First-principles data

Nb2 Se3 Te1, atomically thin sheet | rSCAN | electronic DOS in a window of about ±0.2 eV centered on the Fermi energy: 0.785 states/eV per atom
Ni3CuAl2 in P-6m2 | DFT (LDA) | electronic DOS in a window of about ±0.2 eV centered on the Fermi energy: 0.448 states/eV per atom
N5 Nb4 Zr1 in R-3m | MACE-MPA-0 (machine-learned potential) (remark: without LO-TO splitting) | maximum zone-center phonon frequency (no LO-TO splitting): 479 cm-1
Ni8GeSi7 in Cm, +0.8% biaxial strain in the (001) plane | DFT-PBEsol | calculated E_g: 0.00 eV
Ge1 Ta1 in R-3m | rev-vdW-DF2 | formation enthalpy: 0.46 eV per atom
Nb3 S4 Se4 Ta1 in P3m1, (0001)-plane biaxial strain: +2.4% | PBE+D3(BJ) | strain energy E_s: 14.50 meV/atom | mean in-plane normal stress in the tension-positive convention: 4.774 GPa
C1 N2 Ti2 V1 in Imm2 | DFT-PBE | atomic volume: 9.4 Å3/atom
CrFeRh4Ge2 in R-3m | PET-OMat-S (machine-learned potential) | formation enthalpy: -0.27 eV per atom
SnO2 in P63mc | GW (G0W0 from PBE) | calculated E_g: 2.85 eV; vs experimental value: SnO2 (phase not stated): band gap = 3.6 eV (bulk, approximate)
Mn1 O1 in P4₂/mmc | DFT (LDA) (remark: not the ground state) | total magnetic moment per atom: 1.69 μB per atom
Hf1 O2 S3 Se1 Zr1, atomically thin sheet, -2% in-plane biaxial strain | DFT (LDA) | direction-averaged hole mass m_h (harmonic mean): 0.299 m0 | strain energy E_s: 7.922 meV/atom | average in-plane stress (tensile positive): -2.983 N/m
Cd2 S1 Se1 in P4/mmm, under an applied pressure of 2 GPa | DFT-PBEsol (remark: doubtful) | electronic DOS in a window of about ±0.2 eV centered on the Fermi energy: 0.117 states/eV per atom
MoReSe4 in P-6m2 | PBE+D3(BJ) | a: 3.262 angstrom | lattice parameter c: 12.64 angstrom | mass per unit volume: 8.528 g/cm3 | nearest-neighbor distance averaged over all atoms: 2.527 angstrom | minimum distance from Se to its nearest neighbors: 2.527 angstrom | distance from selenium to the furthest atom in its first coordination sphere: 2.527 angstrom
Ge2SSe in R-3m | GW (G0W0 from PBE) (remark: doubtful: the gap is so narrow that the bands may be crossed or inverted) | calculated direct gap E_g,dir: 0.029 eV; vs experimental value: Ge2SSe (alloy, Pnma): smallest direct gap = 1.38 eV (polarised absorption and photoreflectance)
S2 Se6 V1 W3 in Pm | GFN1-xTB (tight binding) | atomic volume: 17.6 Å3/atom
cubic perovskite PbZrO₃, Pmmm prior to relaxation | DFT-PBE | calculated direct gap E_g,dir: 2.403 eV
F1 In1 O1 in Fddd | PET-OMat-S (machine-learned potential) | atomic volume: 13.2 Å3/atom; vs experimental value: volume = 12.48 Å³/atom (diffraction)
Hf1 La1 N1 O2 in Pmma | DFT-PBEsol | lowest zone-centre optic mode frequency (negative when imaginary): -230.3 cm-1
Al1 As3 Ga2 in Imm2 | PBEsol+D3(BJ) | atomic volume: 22.1 Å3/atom
CuPt-ordered InGaSb₂ | DFT-PBE (remark: doubtful: it includes the strain energy of another functional's geometry) | energy relative to the P3m1 phase: -11.64 meV/atom
Ta2Nb5P7 in C2/m | MACE-MPA-0 (machine-learned potential) | lowest zone-centre optic mode frequency (negative when imaginary): -107.8 cm-1
Hg1 La3 in P6₃/mmc | DFT-PBEsol | atomic volume: 29.8 Å3/atom
Ge1 O8 Si1 Sn2 in I-4 | PBE0@PBE | calculated E_g: 4.09 eV
I7 Se1 Ta3 in P6₃mc, under an applied pressure of 8 GPa | PBE+D3(BJ) | atomic volume: 25.7 Å3/atom